Calculated properties

[rev-vdW-DF2] rhombohedral MoS2, under uniaxial strain of +3% in the [11-20] direction (remark: without LO-TO splitting): highest zone-center phonon frequency = 451 cm-1; vs experiment: unstrained MoS2 (P63/mmc): highest zone-centre phonon = 470 cm⁻¹ (300 K, infrared reflectivity)
[r2SCAN] MgCdZn4Se6 in Pmm2 (remark: without LO-TO splitting): highest zone-center phonon frequency = 335 cm-1